Computed values

Formula; Space group; System; Functional; Remark; Result; measured
Be2CuScTe4; Aem2; -; SevenNet-0+D3(BJ) (machine-learned potential); -; formation energy per atom -0.4 eV per atom; -
Hg3SeTe2; I-4m2; at 6 GPa; PET-OMat-S (machine-learned potential); -; average volume per atom 31 Å³/atom; -
CrCo2PtN; P4/mmm; -; DFT (PBEsol); -; "near-Fermi-level density of states (DOS, window half-width ≈ 0.2 eV) 1.312 states/eV per atom; spin polarisation of the electronic states near the Fermi level 9.40 %; maximum local spin moment 1.431 Bohr magnetons; magnetocrystalline anisotropy per atom (positive favours an easy axis over an easy plane) 1.300 meV/atom; Ku 19.48 MJ/m³"; -
Mo2CoPt2CuAl2; P-4m2; -; MACE-MPA-0 (machine-learned potential); without LO-TO splitting; ω_max(Γ) 330 cm⁻¹; -
rock-salt aluminium nitride; -; +1.5% uniaxial strain along [001]; MN12-L; -; computed Eg (direct) 7.435 eV; AlN (F-43m): smallest direct gap = 5.93 eV (film, spectroscopic ellipsometry)
α-magnesium pyrovanadate; -; -2% uniaxial strain along [010]; r2SCAN meta-GGA; -; frequency of the lowest Γ-point optical mode (negative values denote imaginary frequencies) 116.0 cm⁻¹; -
Rb2TaBr6; Fm-3m; on the lattice of Cs2TaBr6; HSE06 hybrid DFT; -; computed band-gap energy 0.0 eV; -
C20H24N4O10; P-1; -; CAM-B3LYP; -; computed band-gap energy 5.9 eV; -